| Formula | Symmetry | System | Functional | Calculated band-gap energy [eV] | lab value |
|---|---|---|---|---|---|
| O3-NaScO2 | - | -1.5% biaxial strain in the (0001) plane | GW (G₀W₀@PBEsol) | 6.44 | - |
| SnGe2SiO8 | Cmm2 | - | DFT (PBE) | 1.63 | - |
| wurtzite AlP | No. 186 | +1% biaxial strain in the (0001) plane | HSE06@PBE | 2.65 | unstrained AlP (F-43m): band gap = 2.45 eV (300 K, indirect) |
| MnMoN2 | P-6m2 | at 3 GPa | DFT (PBEsol) | 0.00 | - |
| WZ GaAs | - | -0.75% biaxial strain in the (0001) plane | hybrid DFT (HSE06) | 1.33 | GaAs (phase not stated): band gap = 1.42 eV (approximate, undoped) |
| Al8C3Sn3 | No. 12 | - | DFT (LDA) | 0.00 | - |
| WSSe | No. 164 | +2% biaxial strain in the (0001) plane | HSE06@PBE | 0.66 | WSSe (P3m1): optical gap = 1.84 eV (film, 1 layer, photoluminescence band centre) |
| ZrN | No. 225 | on the lattice of TiN | LAK | 0.00 | unstrained ZrN (phase not stated): band gap = 0 eV (metallic, no gap) |
| BiSbSTe2 | Pm | +1.5% biaxial strain in the (001) plane | B3LYP | 0.90 | - |
| MgMn4S6 | R-3 | - | DFT (PBE) | 0.00 | - |
| Hf5NbCN5 | P3m1 | at 16 GPa | DFT (LDA) | 0.00 | - |
| NiAg4 | No. 12 | - | DFT (PBEsol) | 0.00 | - |